Formula & Symmetry & Theory & Remark & Mean atomic volume [Å3/atom] & lab value \\
\hline
full-Heusler Co$_2$MnSn & - & HSE06 & - & 14.7 & volume = 13.57 Å³/atom (diffraction) \\
Pb$_2$MnO$_4$ & P$\bar{4}$2$_1$c, No. 114 & PBE0 & - & 15.2 & volume = 14.98 Å³/atom (diffraction) \\
cubic perovskite barium titanium oxide & - & HSE06 & - & 12.6 & volume = 13.14 Å³/atom (298 K, diffraction) \\
Heusler Ru2TiSn & Fm-3m & vdW-DF2 & - & 16.7 & - \\
Ba$_2$YInSe$_5$ & Cmc2$_1$, No. 36 & r²SCAN & - & 30.6 & volume = 29.37 Å³/atom (153 K, diffraction) \\
wurtzite copper(I) hydride & - & PBE0 & - & 8.1 & volume = 8.36 Å³/atom (diffraction) \\
kotoite-type trimagnesium diborate & - & PBE0 & - & 9.3 & volume = 9.29 Å³/atom (diffraction) \\
NbS$_2$Cl$_2$ & C2/m, No. 12 & optB88-vdW & - & 21.9 & volume = 21.90 Å³/atom (diffraction) \\
γ-silver tungsten oxide & - & optB86b-vdW & - & 14.6 & - \\
manganese distannide & I4/mcm, No. 140 & MACE-MPA-0 (a learned potential that was trained on PBE), at its own relaxed structure and not DFT's & - & 20.2 & volume = 20.13 Å³/atom (diffraction) \\
defect chalcopyrite cadmium gallium sulfide & I$\bar{4}$, No. 82 & BLYP & - & 25.2 & volume = 22.37 Å³/atom (diffraction) \\
YAg$_2$ & I4/mmm, No. 139 & rVV10 & - & 22.0 & - \\
CsCuS$_6$ & P$\bar{1}$, No. 2 & r2SCAN-L & - & 26.0 & volume = 25.24 Å³/atom (diffraction) \\
(NH$_4$)$_6$Sb$_4$(SO$_4$)$_3$F$_{12}$ & P3, No. 143 & GGA-PBE & it relaxed far from the starting structure & 11.3 & - \\
cubic boron monoarsenide & - & r2SCAN, at 300 K with vibrations & - & 13.8 & volume = 13.63 Å³/atom (diffraction) \\
B11 TiAu & P4/nmm, No. 129 & RPBE & - & 17.6 & TiAu (Pm-3m): volume = 17.23 Å³/atom (diffraction) \\